DFT-PBEsol predicts that HP3-SiS2 (remark: without LO-TO splitting) has an ω_max(Γ) of 542 1/cm. In the lab, SiS2 (bulk chain structure of edge-sharing tetrahedra, Ibam) shows a highest zone-centre phonon of 630 cm⁻¹ (Raman).

DFT (r2SCAN) predicts that Be2CdZn2S5 (space group R3m) (at 12 GPa) has an a-axis lattice constant of 3.546 Å, a c lattice constant of 45.14 Å, a calculated density of 4.271 g/cm³, an average nearest-neighbour interatomic distance of 2.136 Å, a distance from beryllium to the closest atom in its first coordination shell of 2.007 Å and a longest Be–X distance (X = first-shell neighbor) of 2.129 Å.